formula, symmetry, system, functional, remark, theoretical energy gap [eV], lab value
orthorhombic PtSi, "Pnma, #62", -1% uniaxial strain along [100], PBEsol, -, 0.00, "unstrained PtSi (B31, Pnma): band gap 0 eV (a metal, no gap)"
ordered SnS0.5Se0.5, "Fd-3m, #227", -, PBE, -, 0.00, -
PtNi3Al4, Pm, -, SCAN, -, 0.00, -
ordered ZnS0.6Se0.4, "R3m, #160", -1% uniaxial strain along [1-100], PBEsol, -, 1.12, -
vacancy-ordered double perovskite Cs2TeCl6, -, -2.4% uniaxial strain along [110], LDA, -, 2.61, "unstrained Cs2TeCl6 (Fm-3m): optical gap 3.15 eV (powder, 300 K, UV-vis absorption)"
SrPbHfTiO6, Pmm2, "-3.6% uniaxial strain along [100], other dimensions held", LDA, -, 2.24, -
Ag4SbAs, P4mm, +3% uniaxial strain along [100], PBEsol, -, 0.00, -
Al4N3As, "P3m1, #156", -, PBE+D3(BJ), -, 0.00, -
spinel CdCr2Se4, -, +1% uniaxial strain along [111], PBE, -, 0.36, "unstrained CdCr2Se4 (spinel, Fd-3m): optical gap 1.32 eV (298 K, optical absorption edge)"
cubic BaTiO3, Pm-3m, -0.8% uniaxial strain along [110], PBEsol, -, 1.68, "unstrained BaTiO3 (Pm-3m): band gap 3.41 eV (thermal gap from high-temperature equilibrium conductivity (above 600 C), conductivity minimum vs PO2)"
C, -, "sheet, +2% biaxial strain in its plane", HSE06, -, 0.00, -
ZrCl4, "P2/c, #13", -, GW (G0W0@PBE), -, 5.92, -
HfSiC2, "R3m, #160", +3.38% shear strain between [11-20] and [1-100], GLLB-SC, "doubtful: the k-points may have missed a band edge, or a crossing of bands", 2.21, -
CaHfO2F2, "R3m, #160", -2.4% uniaxial strain along [11-20], HSE06@PBE, -, 7.52, -
Na2YTe2F, "Cmmm, #65", -, HSE06@PBE, -, 1.70, -
Zn2HfGeO6, "R3, #146", on the lattice of Zn2HfSnO6, PBE0@PBE, -, 5.25, -